Calculated properties

Task: estimate the SevenNet-0 (machine-learned potential) result for SiC3 [R3m] (-0.75% biaxial strain in the (0001) plane).
Answer: V/N 8.0 A^3/atom

Task: estimate the SevenNet-l3i5 (machine-learned potential) result for In2PAs [R3m].
Answer: V/N 28.0 A^3/atom

Task: estimate the PET-MAD-S 1.6 (machine-learned potential) result for ordered PbSnSeTe0.5S0.5 [P4/mmm].
Answer: V/N 29.3 A^3/atom

Q: What does TPSS give for AlB3Sb4 [P-43m]?
A: The V/N is 21.1 A^3/atom.

Q: What does Tersoff (force field) give for silicon(IV) oxide [P6422] (uniaxially strained by +1% along [11-20])?
A: The V/N is 14.3 A^3/atom.
Experimentally, unstrained SiO2 (P6222) has a volume of 13.23 Å³/atom (diffraction).

Q: What does DFT-LDA give for NiBNP [P-6m2]?
A: The V/N is 12.6 A^3/atom.

Q: What does revPBE give for PdPt2 [P-3m1]?
A: The V/N is 15.7 A^3/atom.

Q: What does PBEsol+D3 give for MgZn2O3 [Cm] (Cm chemical order, 44% hetero-pairs)?
A: The V/N is 11.8 A^3/atom.

Task: estimate the MACE-MPA-0+D3(BJ) (machine-learned potential) result for ordered CuIn0.5Al0.5O2 [P2/m].
Answer: V/N 12.0 A^3/atom

Task: estimate the PBE+SOC result for cubic perovskite caesium lead bromide.
Answer: V/N 43.3 A^3/atom
Measurements on it find a volume of 40.45 Å³/atom (diffraction).

Q: What does PET-OMat-S (machine-learned potential) give for ordered PdGe0.25Si0.75 [R3]?
A: The V/N is 15.0 A^3/atom.

Task: estimate the DFT (r2SCAN) result for TaVO5 [Pnma] (-2.4% equibiaxial strain in (001)).
Answer: V/N 16.2 A^3/atom
Experimentally, unstrained TaVO5 (Pnma) has a volume of 16.19 Å³/atom (diffraction).

Q: What does DFT (PBEsol) give for MnFeNi2 [Imm2] (+1% biaxial strain in the (100) plane)?
A: The V/N is 10.7 A^3/atom.

Q: What does PET-MAD-S 1.6+D3(BJ) (machine-learned potential) give for CdV2O6 [Fm-3m]?
A: The V/N is 11.2 A^3/atom.
Experiment gives CdV2O6 (C2/m) a volume of 12.01 Å³/atom (diffraction).

Task: estimate the DFT (PBE) result for TiReSi [P-62m] (uniaxially strained by +3% along [0001]).
Answer: V/N 14.7 A^3/atom

Task: estimate the PET-OMat-S (machine-learned potential) result for CaF2-type cobalt disilicide (-2% equibiaxial strain in (001)).
Answer: V/N 12.7 A^3/atom
Experiment gives unstrained CoSi2 (Fm-3m) a volume of 12.87 Å³/atom (diffraction).